{"compound": "GaV₅O₁₀", "space_group": "No. 2", "method": "r2SCAN+U", "largest atomic moment [μB]": 1.51, "magnetisation [T]": 0.57, "lead of parallel spins over the best other order [meV per magnetic atom]": 3}
{"compound": "Mg₄TiSi₃O₁₂", "space_group": "No. 1", "method": "HSE06", "magnetic moment [μB per atom]": 0.00}
{"compound": "TiVO₃", "space_group": "No. 161", "method": "r2SCAN+U", "formation energy [eV per atom]": -2.89}
{"compound": "MgAl₂S₄", "space_group": "No. 160", "method": "HSE06", "theoretical least direct gap [eV]": 2.00, "experiment": "MgAl2S4 (Pnma): optical gap 4.33 eV (at 13 K, by optical absorption, on a single crystal)"}
{"compound": "Ba₄Fe₃HfO₁₂", "space_group": "No. 204", "method": "r2SCAN", "volume [Å³ per atom]": 13.0}
{"compound": "Li2S", "space_group": "P-62m", "method": "HSE06", "theoretical band gap [eV]": 3.95}
{"compound": "Zr₂NiC₂", "space_group": "No. 139", "method": "r2SCAN", "shear modulus [GPa]": 116.6, "Young's modulus [GPa]": 292}
{"compound": "Cs₂HgTe", "space_group": "No. 225", "method": "r2SCAN+rVV10", "formation energy [eV per atom]": -0.94}
{"compound": "EuPt₂As₂", "space_group": "No. 129", "method": "r2SCAN", "density [g/cm³]": 11.75, "energy above competing phases [meV/atom]": 67, "cohesive energy [eV/atom]": 4.74, "states at Fermi level [per eV per atom]": 0.73}
{"compound": "GeH₂Br₂", "space_group": "No. 15", "method": "rev-vdW-DF2", "formation energy [eV per atom]": -0.25}
{"compound": "TlInMo2O8", "space_group": "P-3m1", "method": "r2SCAN", "volume [Å³ per atom]": 18.4}
{"compound": "MnHfO3", "space_group": "Pnma", "method": "r2SCAN", "magnetic moment [μB per atom]": 0.00}
{"compound": "KNiIO₆", "space_group": "No. 149", "method": "r2SCAN+rVV10", "volume [Å³ per atom]": 14.1}
{"compound": "Ho₃Mg₃RhGa₂", "space_group": "No. 189", "method": "r2SCAN", "formation energy [eV per atom]": -0.59}
{"compound": "FeVF₈", "space_group": "No. 4", "method": "r2SCAN+rVV10", "volume [Å³ per atom]": 13.3}
{"compound": "Na₄Hg₃Ga", "space_group": "No. 166", "method": "r2SCAN", "volume [Å³ per atom]": 22.6}
{"compound": "Mn₂Fe₇Pt₃Si₈", "space_group": "No. 47", "method": "PBE", "largest atomic moment [μB]": 3.58, "magnetisation [T]": 0.00, "size of the spin polarisation at Fermi level [%]": 0.0, "lead of parallel spins over the best other order [meV per magnetic atom]": -348}
{"compound": "1T'-TaTe₂", "space_group": "No. 12", "method": "r2SCAN", "volume [Å³ per atom]": 28.5, "experiment": "volume 26.32 Å³/atom (diffraction)"}
{"compound": "As2S3", "space_group": "P31m", "method": "vdW-DF-cx", "volume [Å³ per atom]": 25.5, "experiment": "As2S3 (P21/c): volume 23.14 Å³/atom (diffraction)"}
{"compound": "VO₂(M1)", "space_group": "No. 14", "method": "r2SCAN, under hydrostatic pressure", "bulk modulus under hydrostatic pressure [GPa]": 217}
{"compound": "RbCuTa₂Te₅", "space_group": "No. 11", "method": "r2SCAN", "magnetic moment [μB per atom]": 0.00}
{"compound": "BiAsTe₃", "space_group": "No. 160", "method": "r2SCAN+D4", "volume [Å³ per atom]": 31.8}
{"compound": "LiDy₃Rh₃", "space_group": "No. 148", "method": "PBE", "formation energy [eV per atom]": -0.68}
{"compound": "W₂CrB₆", "space_group": "No. 63", "method": "r2SCAN", "magnetic moment [μB per atom]": 0.00}
{"compound": "cubic SrVO₃", "method": "r2SCAN", "magnetic moment [μB per atom]": 0.20}
{"compound": "InOCl", "space_group": "No. 59", "method": "r2SCAN+rVV10", "magnetic moment [μB per atom]": 0.00}
{"compound": "distorted infinite-layer CaFeO₂", "system": "u: 5.5, double counting: following, kelvin: 600", "method": "PBEsol+DMFT at 600 K with U = 5.5 eV", "magnetic ions' share of the states at the poorer edge of the gap by DMFT, taken as 0 if there is no gap or a wide band sets it [%]": 84}
{"compound": "CsK₄Br₅", "space_group": "No. 71", "method": "r2SCAN+rVV10", "bulk modulus [GPa]": 16, "shear modulus [GPa]": 8, "Young's modulus [GPa]": 21}
{"compound": "NaOH", "space_group": "P21/m", "method": "r2SCAN+rVV10", "shear modulus [GPa]": 20, "Young's modulus [GPa]": 51}
{"compound": "La2Mn2SiO7", "space_group": "P-421m", "method": "r2SCAN", "largest atomic moment [μB]": 3.58, "magnetisation [T]": 0.00, "lead of parallel spins over the best other order [meV per magnetic atom]": -146}
{"compound": "HfNbP", "space_group": "No. 62", "method": "r2SCAN", "formation energy [eV per atom]": -1.13}
{"compound": "GdFe₂Ge₂", "space_group": "No. 139", "system": "double counting: fixed, kelvin: 600", "method": "PBEsol+DMFT at 600 K with a fixed double counting", "magnetic ions' share of the states at the poorer edge of the gap by DMFT, taken as 0 if there is no gap or a wide band sets it [%]": 0.0}